r²SCAN+rVV10 predicts that LaBaPI2 (P-6m2) (at 6 GPa) (remark: doubtful: the gap is so narrow that the bands may be inverted) has a conduction-band effective mass of 1.96 m0.
DFT-r2SCAN predicts that LaLuAl2O6 (I-42m) has a conduction-band effective mass of 0.69 m0.
DFT-PBEsol gives LaBiV$_{2}$O$_{8}$ (I-4m2) (remark: doubtful) a conduction-band effective mass of 1.46 m0.
RPBE predicts that cubic SrTiO$_{3}$ (Pm-3m) (-3% biaxial strain in the (111) plane) has a conduction-band effective mass of 0.55 m0. Measurements on SrTiO3 (Pm-3m) find an electron mass of 1.8 mₑ (roughly, a density-of-states mass, at light doping, below 9 K, from the electronic specific heat, on Nb-doped single crystals).
DFT-r2SCAN gives ordered ZnS$_{0.25}$Se$_{0.5}$Te$_{0.25}$ (Cm) a conduction-band effective mass of 0.14 m0.
DFT-r2SCAN predicts that B4PN3 (P-43m) has a conduction-band effective mass of 0.34 m0.
DFT-r2SCAN predicts that cubic Li$_{3}$Bi has a conduction-band effective mass of 0.34 m0.
GLLB-SC gives ordered Cd$_{0.75}$Zn$_{0.25}$Te$_{0.5}$Se$_{0.5}$ (Cmm2) a conduction-band effective mass of 0.10 m0.